First-principles data

Experiment gives CdSnP2 (I-42d) a band gap of 1.17 eV and a band gap of 1.17 eV (chalcopyrite, direct, lowest interband transition A). With GW (G0W0@r2SCAN), we obtain for chalcopyrite cadmium tin phosphide (I-42d) a calculated minimum direct band gap of 1.17 eV, a quasiparticle weight at the valence band maximum of 0.75, a Z(CBM) of 0.77, a calculated band gap including spin-orbit coupling of 1.16 eV and a calculated direct gap Eg,dir with spin-orbit coupling included of 1.16 eV.
With r2SCAN+rVV10, we obtain for thallium actinium telluride (Tl5AcTe4) (C2/m) a calculated minimum direct band gap of 1.02 eV and a calculated band gap including spin-orbit coupling of 0.46 eV.
Calculations on ThSn2F8 (C2/m) with DFT-HSE06 yield a calculated minimum direct band gap of 5.76 eV, a calculated band gap including spin-orbit coupling of 5.49 eV and a calculated direct gap Eg,dir with spin-orbit coupling included of 5.72 eV.
Calculations on rubidium strontium uranium sulfide (RbSr2US5) (Immm) with DFT-HSE06 yield a calculated minimum direct band gap of 2.09 eV.
With DFT-HSE06, we obtain for sodium silver neptunium selenide (NaAgNpSe3) (Cmcm) a calculated minimum direct band gap of 1.88 eV.
With DFT-HSE06, we obtain for potassium tin hydride (KSnH3) (P2_1/m) a calculated minimum direct band gap of 2.66 eV, a calculated band gap including spin-orbit coupling of 2.60 eV and a calculated direct gap Eg,dir with spin-orbit coupling included of 2.65 eV.
With DFT-HSE06, we obtain for SrCr(AsO4)2 (C2/m) a calculated minimum direct band gap of 2.39 eV.
Calculations on cerium europium tantalum oxide (CeEu2TaO6) (P2_1/c) with r2SCAN+U yield a calculated minimum direct band gap of 0.65 eV and a calculated band gap including spin-orbit coupling of 0.36 eV.